DFT results

With PBE, we obtain for CoVP₂ (P6₃/mmc) a stiffness matrix element C33 of 323.0 GPa and a stiffness matrix element C44 of 145.5 GPa.

Calculations on a (11-20) film of LiPd (about 10 Å thick, with Cd for the outermost Li) with PBE yield a vacuum work function of 4.19 eV.

With PBEsol, we obtain for Pb2HfZrO6 (P4/mmm) a calculated band-gap energy of 2.36 eV.

Calculations on N at the O position (NO) (site 2 of 3) in Al₂O₃ (R3m) (substitution level 1/21) with PBEsol yield a lattice parameter a of 3.021 Å, a c-axis length of 17.36 Å, an average nearest-neighbor distance at the 4-coordinate dopant site of 2.032 Å and a per-atom volume change ΔV/V0 of 0.827 %.

In experiments on the (110) surface of Mo (Im-3m), the work function is 4.95 eV ((110) face). With LDA, we obtain for the (110) face of bcc Mo (15.7 Å thick layer) a vacuum work function of 4.46 eV.

Calculations on B at the Si position (BSi) (site 3 of 3) in ordered Sn₀.₂₅Si₀.₂₅Ge₀.₅ (P3m1) (substitution level 1/9) with PBE yield a lattice parameter a of 4.126 Å, a c-axis length of 20.48 Å, an average nearest-neighbor distance at the 4-coordinate dopant site of 2.211 Å and a per-atom volume change ΔV/V0 of -2.688 %.

With PBEsol, we obtain for a neutral Co monovacancy (VCo) in Co₃Fe (Pm3̄m) (supercell of 32 atoms, under iron-rich conditions) an energy of formation of 1.99 eV.

With r2SCAN, we obtain for ordered Ge₀.₈Si₀.₂ (I4̄m2) a lattice parameter a of 3.975 Å and a c-axis length of 28.11 Å.

Calculations on the (110) surface of MoNi (P4/mmm) (11.1 Å film) with SevenNet-l3i5 (machine-learned potential) yield a surface energy σ of 2.16 J m⁻².

With AM05, we obtain for the (010) surface of TaNb (Cmme) (9.4 Å film) a density of states within about 0.2 eV of the Fermi energy of 1.380 states/eV per atom.

Calculations on α-Hg₂MoO₄ with r²SCAN+rVV10 yield a lattice parameter a of 8.716 Å, a unit-cell parameter b of 11.58 Å, a c-axis length of 4.896 Å, a ρ of 8.276 g/cm3, a nearest-neighbor distance averaged over all atoms of 1.913 Å and a β angle of the conventional unit cell of 114.3 degrees.

With PET-OMAD-S+D3(BJ) (machine-learned potential), we obtain for a sheet of AlCl₃ (C2/m) (1-layer-thick film) a cleavage energy Ecl of 0.25 J m⁻².

With PBEsol, we obtain for the (112̄0) face of ordered Sn₀.₂₅Ge₀.₇₅ (R3m) (H-terminated 4.2 Å slab) a film thickness t between the outermost non-hydrogen atom centers of 2.148 Å and a closest contact distance among atoms other than hydrogen of 2.434 Å.

With HSE06@PBE, we obtain for the (10-10) surface of KTlCl2 (P-3m1) (15.0 Å film) a calculated band-gap energy of 4.61 eV.

When NaMnO2 (C2/m) is measured, the ordered moment is 2.92 μB (for Mn). With r2SCAN, we obtain for NaMnO₂ (P2/c) a maximum site-projected spin moment of 3.217 μB.

With PBEsol, we obtain for scheelite LuVO₄ a formation energy per atom of -2.97 eV per atom.